DFT results

Task: estimate the PBE0 result for rocksalt LiCl.
Answer: calculated direct gap Eg,dir 8.716 eV
Experiment gives it a band gap of 9.4 eV (NaCl structure).

Q: What does DFT (PBEsol) give for tetragonal CaTiO3 (P4mm)?
A: The minimum optical phonon frequency ω_min at the Γ point (imaginary modes negative) is 138.8 cm^-1, the ⟨ε∞⟩ is 5.436, the mean long-wavelength refractive index is 2.332 and the birefringence n∥ − n⊥ relative to the optic axis is -0.134.
As measured, CaTiO3 (Pnma) has an electronic permittivity of 6 (square of refractive index). As measured, CaTiO3 (perovskite, Pnma) has a refractive index of 2.34 (natural mineral) and a size of the birefringence of 0.017 (at 589 nm).

Q: What does DFT (PBE) give for cubic ZrO2 (at 2 GPa)?
A: The minimum optical phonon frequency ω_min at the Γ point (imaginary modes negative) is 229.5 cm^-1.

Q: What does DFT (PBEsol) give for rhombohedral CeB3C3 (R3m) (+3% biaxial strain in the (0001) plane)?
A: The V/N is 10 Å³/atom.

Task: estimate the GLLB-SC result for monoclinic ordered Sn0.5Si0.5O2 (P2_1).
Answer: calculated direct gap Eg,dir 5.263 eV

Task: estimate the PET-OMat-S (machine-learned potential) result for trigonal TaSi4C5 (P3m1).
Answer: bulk elastic modulus 201 GPa

Q: What does DFT (PBE) give for trigonal CaCd2As2 (P-3m1) (+1.5% biaxial strain in the (0001) plane)?
A: The elastic strain energy is 3.422 meV atom⁻¹ and the direction-averaged in-plane stress σip (positive for tension) is 1.596 GPa.

Task: estimate the DFT (PBE) result for orthorhombic ordered Ba0.5Sr0.5ZrO3 (Pmm2) (-1.5% biaxial strain in the (001) plane) (remark: doubtful).
Answer: hole effective mass mh* harmonically averaged over directions 2.064 m_0

Task: estimate the CHGNet 0.3.0 (machine-learned potential) result for rhombohedral MnCoS2 (R-3m) (-2% uniaxial strain along [0001]).
Answer: V/N 14 Å³/atom

Q: What does DFT (PBE) give for hexagonal La2Cu9Ni3As7 (P-6)?
A: The V/N is 16 Å³/atom.

Q: What does rSCAN give for NaFeO2 (R-3m) (no spin) (remark: doubtful)?
A: The average DOS within approximately ±0.4 eV of the Fermi level is 0.919 states/eV per atom.

Q: What does PET-OMat-S (machine-learned potential) give for trigonal GaAlNP (P3m1)?
A: The V/N is 16 Å³/atom.

Task: estimate the DFT (PBE) result for trigonal ordered W0.75Mo0.25B2 (P3m1) (-0.8% uniaxial strain along [0001]).
Answer: average Poisson strain 0.186 %

Q: What does DFT (r2SCAN) give for tetragonal CaAl2ZrO6 (P4/mmm)?
A: The V/N is 10 Å³/atom.

Q: What does DFT (PBE) give for orthorhombic SnGeHfSiO8 (Imm2)?
A: The calculated energy gap is 1.9 eV.

Q: What does DFT (PBEsol) give for orthorhombic ZrGe2WO8 (Cmm2)?
A: The density ρ is 7.000 g cm⁻³, the average nearest-neighbour interatomic distance is 1.943 angstrom, the a is 6.446 angstrom, the b-axis length is 6.475 angstrom, the c-axis lattice parameter is 6.233 angstrom and the Zr-site bond length averaged over the 6 nearest neighbours is 2.088 angstrom.

Task: estimate the DFT (PBE) result for metacinnabar (HgS) (remark: without LO-TO splitting).
Answer: maximum zone-center phonon frequency (no LO-TO splitting) 157 cm^-1
As measured, HgS (F-43m) has a highest zone-centre phonon of 177 cm⁻¹ (film, optical spectra).

Task: estimate the DFT (PBE) result for 2H-Au.
Answer: density ρ 17.93 g cm⁻³, a 2.943 angstrom and c-axis lattice parameter 4.863 angstrom
As measured, Au (P63/mmc) has a = 2.9, c = 4.88 Å (diffraction). As measured, Au (Fm-3m) has a density of 19.3 g/cm³ (pure).

Q: What does WC give for L12 Fe3Al (spins alternating (111) planes)?
A: The average DOS within approximately ±0.4 eV of the Fermi level is 1.180 states/eV per atom and the maximum atom-resolved spin moment is 1.603 Bohr magnetons.
Experimentally, Fe3Al (bcc, CsCl superlattice) has an ordered moment of 1.46 μB (for Fe, Fe I site).

Task: estimate the PW91 result for β-Si3N4 (P6_3/m) (started as P63).
Answer: V/N 11 Å³/atom
In the lab, it shows a volume of 10.42 Å³/atom (diffraction).

Task: estimate the DFT (PBEsol) result for Sc3In2N5 (R-3m).
Answer: electron band mass 0.59 m_0

Task: estimate the DFT (r2SCAN) result for monoclinic Na4PbO3 (Cc).
Answer: Pb-site bond length averaged over the 3 nearest neighbours 2.156 angstrom

Task: estimate the SCAN result for cubic AlMn (Pm-3m) (remark: not the ground state; doubtful: it includes the strain energy of another functional's geometry).
Answer: formation energy -0.1 eV atom⁻¹
When AlMn (phase not stated) is measured, the formation enthalpy is -43.4 kJ/mol.

Task: estimate the MACE-MPA-0 (machine-learned potential) result for rhombohedral ordered Ge0.5Si0.5O2 (R-3m).
Answer: formation energy -2.3 eV atom⁻¹